When β-Sn3N4 in P63/m is calculated with SevenNet-l3i5 (machine-learned potential), the bulk modulus B$_{0}$ is 105 GPa. As measured, Sn3N4 (γ, spinel, Fd-3m) has a bulk modulus of 149 GPa (equation of state). We ran PET-OMat-S (machine-learned potential) on GeSi$_{4}$C$_{5}$ in I$\bar{4}$m2, #119 and found that its formation energy from the elements is -0.13 eV atom⁻¹. We ran r2SCAN+rVV10 on Hf2SSe3 in P3m1 and found that its theoretical direct band gap is 1.572 eV. Experiment gives Hf2SSe3 (alloy, P-3m1) a band gap of 1.35 eV (300 K, optical absorption edge). We ran DFT (PBE) on cubic perovskite cesium calcium fluoride (remark: doubtful) and found that its harmonic mean of the directional hole effective masses is 3.725 m_e.